Pb2ZrTiO6 in Pmm2, #25, (001)-plane biaxial strain: +0.5% by MACE-MPA-0 (machine-learned potential) => volume 14.7 Å³ per atom
Cd3MgSe3Te in P3m1, #156, uniaxial strain ε = +1% along [11-20] by GGA-PBEsol => volume 29.4 Å³ per atom
LiAlNb2O6 in Pmm2, #25, at 2 GPa by MACE-MPA-0 (machine-learned potential) => volume 11.9 Å³ per atom
Ga2NP in Cm, #8, uniaxial strain ε = +2% along [100] by GGA-PBEsol => volume 15.5 Å³ per atom
AgCrSSe in R3m, #160, uniaxial strain ε = +1% along [0001] by GGA-PBEsol => volume 18.9 Å³ per atom
ZrSSe in P-3m1 by optB88-vdW => volume 24.6 Å³ per atom
rock-salt LuTe by PBE+D3(BJ) => volume 26.5 Å³ per atom [experiment: volume = 26.48 Å³/atom (diffraction)]
GeSi3O8 in C2, #5 by MACE-MPA-0 (machine-learned potential) => volume 15.7 Å³ per atom
BeCd4Zn3Te8 in Pm, #6, (100)-plane biaxial strain: +1% by DFT-LDA => volume 29.4 Å³ per atom
CuGaW2O8 in P2, #3 by PBE+U => volume 11.3 Å³ per atom
MoSTe in R3m, -2.4% biaxial strain in the (0001) plane by r²SCAN+D3(BJ) => volume 20.5 Å³ per atom
Zn2SeTe in P3m1, #156 by PET-OMat-S+D3(BJ) (machine-learned potential) => volume 25.5 Å³ per atom